DFT results

Fe$_4$Co$_2$AgAu [Pmmm, orthorhombic], 1 + 1 superlattice by DFT (PBEsol) => N(E) within ~0.4 eV of E$_F$ 0.850 states/eV per atom, spin polarisation near the Fermi level -54.82 %, highest spin moment of any atom 2.672 μB
Bi$_2$SeTe$_2$, isolated sheet, two layers, turned 180°, Te over Se by PBE+D3(BJ) => binding energy per unit area between the two layers 0.223 J m-2
CoNiAgCuSn4 [P2/m], 1 + 1 superlattice by r2SCAN+rVV10 => N(E) within ~0.4 eV of E$_F$ 0.489 states/eV per atom
cubic lanthanum titanium trioxide [Pm$\bar{3}$m, cubic] by DFT (PBEsol) => mean atomic volume 12 Å³/atom [measured: volume 12.05 Å³/atom (diffraction)]